First-principles data

At the r2SCAN meta-GGA level, beta-lithium aluminide shows an electron-phonon coupling constant λ of 0.221 and an electron mean free path at room temperature of 15.56 nm.
At the DFT (PBEsol) level, CsCl-type AlIr shows an electron-phonon coupling constant λ of 0.102 and an electron mean free path at room temperature of 111.5 nm.
At the DFT (PBEsol) level, Zr2Ni (space group I4/mcm) (+1.2% uniaxial strain along [100]) shows an electron-phonon coupling constant λ of 0.785 and an electron mean free path at room temperature of 2.244 nm.
At the DFT (PBEsol) level, C54 TiSi2 (space group Fddd) (+0.75% uniaxial strain along [010]) shows an electron-phonon coupling constant λ of 0.278 and an electron mean free path at room temperature of 12.06 nm.
At the DFT (PBEsol) level, bcc sodium (-1% equibiaxial strain in (110)) shows an electron-phonon coupling constant λ of 0.178 and an electron mean free path at room temperature of 40.14 nm. Experiment gives unstrained Na (Im-3m) an electron–phonon coupling constant of 0.16 (recommended thermodynamic lambda).
According to r2SCAN meta-GGA, CsCl-type AgSc has an electron-phonon coupling constant λ of 0.378 and an electron mean free path at room temperature of 5.359 nm.
At the r2SCAN meta-GGA level, Ni3Si (space group Pm-3m) (remark: doubtful) shows an electron-phonon coupling constant λ of 0.125 and an electron mean free path at room temperature of 9.311 nm.
At the DFT (PBEsol) level, rock-salt zirconium nitride (space group Fm-3m, No. 225) (uniaxial strain ε = +0.5% along [110]) shows an electron-phonon coupling constant λ of 0.697 and an electron mean free path at room temperature of 6.022 nm. Experiment gives unstrained ZrN (Fm-3m) an electron–phonon coupling constant of 0.627 (by McMillan's formula from the critical temperature).
At the r2SCAN meta-GGA level, CaF2-type platinum dialuminide shows an electron-phonon coupling constant λ of 0.432 and an electron mean free path at room temperature of 13.19 nm.
At the DFT (PBEsol) level, fcc potassium shows an electron-phonon coupling constant λ of 0.112 and an electron mean free path at room temperature of 42.72 nm. Measurements on K (Im-3m) find an electron–phonon coupling constant of 0.13 (empirical, from tunnelling, Tc and specific heat).
According to DFT (PBEsol), ε-zirconium dihydride (uniaxial strain ε = -1.2% along [100]) has an electron-phonon coupling constant λ of 0.200 and an electron mean free path at room temperature of 14.65 nm.
At the DFT (PBEsol) level, rock-salt niobium carbide (space group Fm-3m, No. 225) (at 5 GPa) shows an electron-phonon coupling constant λ of 0.765 and an electron mean free path at room temperature of 4.430 nm. Experiment gives NbC (Fm-3m) at ambient pressure an electron–phonon coupling constant of 0.61.
At the DFT (PBEsol) level, D022 tantalum trialuminide (-2.4% equibiaxial strain in (110)) (remark: doubtful) shows an electron-phonon coupling constant λ of 0.115 and an electron mean free path at room temperature of 36.38 nm.
At the r2SCAN meta-GGA level, CsCl-type CuSc shows an electron-phonon coupling constant λ of 0.475 and an electron mean free path at room temperature of 4.435 nm.
At the DFT (PBEsol) level, B20 AlPt (at 1.5 GPa) shows an electron-phonon coupling constant λ of 0.160 and an electron mean free path at room temperature of 18.23 nm.
At the DFT (PBEsol) level, LaSe (space group Fm-3m) (on the lattice of LaSb) shows an electron-phonon coupling constant λ of 0.686 and an electron mean free path at room temperature of 2.856 nm.
According to DFT (PBEsol), B32 LiZn (+3.6% shear, axes [001] and [110]) has an electron-phonon coupling constant λ of 0.429 and an electron mean free path at room temperature of 11.72 nm.
At the r2SCAN meta-GGA level, B2 CoGa (space group Pm-3m, No. 221) shows an electron-phonon coupling constant λ of 0.113 and an electron mean free path at room temperature of 36.34 nm.
According to r2SCAN meta-GGA, gold (+3% equibiaxial strain in (110)) has an electron-phonon coupling constant λ of 0.259 and an electron mean free path at room temperature of 25.06 nm. Experiment gives unstrained Au (Fm-3m) an electron–phonon coupling constant of 0.13 (femtosecond pump-probe reflectivity).
At the r2SCAN meta-GGA level, HfRu (space group Pm-3m, No. 221) (cell parameters taken from TiRu) shows an electron-phonon coupling constant λ of 0.126 and an electron mean free path at room temperature of 51.56 nm.
According to DFT (PBEsol), molybdenum (+4.5% shear, axes [001] and [110]) has an electron-phonon coupling constant λ of 0.434 and an electron mean free path at room temperature of 12.53 nm. When unstrained Mo (bcc, Im-3m) is measured, the electron–phonon coupling constant is 0.41.
According to r2SCAN meta-GGA, C15 ZrMo2 (space group Fd-3m) (at 10 GPa) has an electron-phonon coupling constant λ of 0.290 and an electron mean free path at room temperature of 10.34 nm.
At the r2SCAN meta-GGA level, platinum (at 20 GPa) shows an electron-phonon coupling constant λ of 0.542 and an electron mean free path at room temperature of 6.889 nm. Measurements on Pt (Fm-3m) at ambient pressure find an electron–phonon coupling constant of 0.6 (empirical, from tunnelling, Tc and specific heat).
According to DFT (PBEsol), AlB2-type zirconium diboride (space group P6/mmm, No. 191) (-0.5% equibiaxial strain in (10-10)) has an electron-phonon coupling constant λ of 0.113 and an electron mean free path at room temperature of 52.40 nm.